La4YLuO9 (Cm), biaxial ε_∥ = +0.5%, (100) plane
functional: DFT (PBEsol)
volume per atom: 15 A^3/atom

Ag4CuAl5 (P-6m2), at 4.5 GPa
functional: DFT (PBEsol)
volume per atom: 15 A^3/atom

6H-zinc selenide, uniaxial strain ∥ [1-100]: -1.5%
functional: PET-MAD-S 1.6 (machine-learned potential)
volume per atom: 23 A^3/atom
experiment: unstrained ZnSe (F-43m): volume = 22.55 Å³/atom (diffraction)

TiMoN2O2 (C2/m), biaxial ε_∥ = -1%, (010) plane
functional: DFT (PBE)
volume per atom: 13 A^3/atom